{"formula": "Ir2ZnZr", "sg": "I4/mmm", "xc": "HISS", "V/N [Å3/atom]": 15.4}
{"formula": "Hf2SiN", "sg": "P6_3/mmc", "xc": "DFT (LDA)", "V/N [Å3/atom]": 14.2}
{"formula": "CuGa2AsS2", "sg": "I-4m2", "xc": "HISS", "V/N [Å3/atom]": 19.9}
{"formula": "ordered GaP0.75As0.25", "sg": "P-43m", "xc": "vdW-DF3-opt2", "V/N [Å3/atom]": 21.1}
{"formula": "LaAg2Al2", "sg": "I4/mmm", "case": "+1% uniaxial strain along [110]", "xc": "DFT-PBEsol", "V/N [Å3/atom]": 21.0}
{"formula": "AgTlI2", "sg": "I4/mcm", "xc": "PET-OMat-S (machine-learned potential)", "V/N [Å3/atom]": 35.6, "measured": "volume = 33.30 Å³/atom (diffraction)"}
{"formula": "HfZr2Co3Zn3In3", "sg": "Imm2", "xc": "vdW-DF-cx", "V/N [Å3/atom]": 15.9}
{"formula": "SbAsTe3", "sg": "C2/m", "xc": "r²SCAN+D3(BJ)", "V/N [Å3/atom]": 31.3}
{"formula": "10H-ZnS", "sg": "P63mc", "xc": "DFT (r2SCAN)", "V/N [Å3/atom]": 19.6, "measured": "volume = 19.76 Å³/atom (10-layer polytype, diffraction)"}
{"formula": "ordered Mg0.6Zn0.2Cd0.2", "sg": "Imm2", "case": "at 0.5 GPa", "xc": "HSEsol", "V/N [Å3/atom]": 20.5}
{"formula": "MoPt3", "sg": "P6_3/mmc", "xc": "GAM", "V/N [Å3/atom]": 15.6}
{"formula": "Hf2GaC", "sg": "R-3m", "xc": "DFT (r2SCAN)", "V/N [Å3/atom]": 16.1}
{"formula": "TaN", "sg": "P6_3/mmc", "xc": "DFT-PBEsol", "V/N [Å3/atom]": 10.4, "measured": "volume = 9.89 Å³/atom (diffraction)"}
{"formula": "Cs2Li2Cd2Te3Se", "sg": "C2", "xc": "hybrid DFT (HSE06)", "V/N [Å3/atom]": 33.3}
{"formula": "Ge", "sg": "Cmcm", "xc": "r²SCAN+SOC", "V/N [Å3/atom]": 19.3, "measured": "Ge (Fd-3m): volume = 22.63 Å³/atom (298 K, diffraction)"}
{"formula": "SrAl5", "sg": "F-43m", "xc": "DFT (LDA)", "V/N [Å3/atom]": 20.0}
{"formula": "YRh2Zn3", "sg": "P6/mmm", "xc": "HISS", "V/N [Å3/atom]": 16.6}
{"formula": "Ir2SeSF2", "sg": "Pm", "xc": "rVV10", "V/N [Å3/atom]": 17.1}
{"formula": "ordered Rh2Ga0.5Al0.5Sn", "sg": "Pmmm", "xc": "DFT-PBEsol", "V/N [Å3/atom]": 15.1}
{"formula": "TaMo2", "sg": "P4/mmm", "xc": "DFT (LDA)", "V/N [Å3/atom]": 15.6}
{"formula": "RbNiH", "sg": "Cmcm", "xc": "DFT-PBEsol", "V/N [Å3/atom]": 20.8}
{"formula": "Ta8CoSi3", "sg": "P422", "xc": "hybrid DFT (HSE06)", "V/N [Å3/atom]": 15.9}
{"formula": "InGa2P2As", "sg": "I-4m2", "case": "+3.6% biaxial strain in the (001) plane", "xc": "DFT-PBEsol", "V/N [Å3/atom]": 23.4}
{"formula": "PdAuCoSn2", "sg": "P3m1", "xc": "PET-OMat-S (machine-learned potential)", "V/N [Å3/atom]": 18.7}